Computed values

Compound	Space group	Theory	Modulus of rigidity (G) [GPa]	Elastic modulus [GPa]	experiment
Ni3CdZn2Al12	P4/mmm	PBEsol	54	136	-
BaSO3	R3m	r2SCAN	15	41	-
Ba12Hf6Zr5TiO36	P-3m1	r2SCAN	106	262	-
Ta4CN3	P-6m2	r2SCAN	232	567	-
Ge5Te4I	R-3m	r2SCAN+rVV10	15	41	-
Ga3OCl5	P21/c	r2SCAN+rVV10	4	11	-
bismuth scandium selenide BiScSe3	R3m	r2SCAN	16	40	-
NaGaSi3As2	R3m	r2SCAN	27	68	-
vanadium oxide V2O5	P42/m	r2SCAN+U	47	116	-
copper tungsten oxide Cu3WO6	Ia-3	r2SCAN+U	72	190	-
TlBi2SbTe2I6	C2	r2SCAN+rVV10	5	14	-
TaW2Si4N9	P3m1	r2SCAN	88	214	-
intermetallic ReRuOs	P21/m	r2SCAN	238	592	-
Mo2Si3As3SeS3	P-6	r2SCAN+D4	19	50	-
Re3C	R-3c	r2SCAN	176	458	-
Sr2AgCd2V3O12	I41/acd	r2SCAN	35	93	-
barium bismuth oxide Ba7Bi3O2	I4/mmm	r2SCAN+rVV10	19	49	-
MgBeNH	R-3m	rev-vdW-DF2	51.8	119	-
cesium lanthanum zinc telluride CsLaZnTe3	Cmcm	r2SCAN	8	20	-
TiRu6Ga5	Cmmm	r2SCAN	106	275	-
intermetallic TaPtGa	P63/mmc	r2SCAN	69	188	-
TlMgBO3	P213	r2SCAN	22	59	-
CoNi4Be8	I4/mmm	r2SCAN	127	308	-
Ba(IO3)2	C2/c	r2SCAN	17	41	-
palladium telluride Pd2Te3	R-3c	PBEsol	17	49	-
chromium tantalum oxide CrTaO4	Pmc21	r2SCAN+U	66	167	CrTaO4 (alloy, P42/mnm): shear modulus = 107 GPa, Young's modulus = 268 GPa
Ba7HfZr6O21	R-3	r2SCAN	102	253	-
Sr2V3O9	Cc	r2SCAN+U	40	104	-
Fe2RuTe3Se3	Pmn21	r2SCAN+rVV10	84	204	-
intermetallic YHf	P4/nmm	r2SCAN+D4	30	78	-
Sr2HfTaO6	P21/c	r2SCAN+rVV10	78	204	-
magnesium osmium oxide MgOs2O6	C2/m	r2SCAN	89	223	-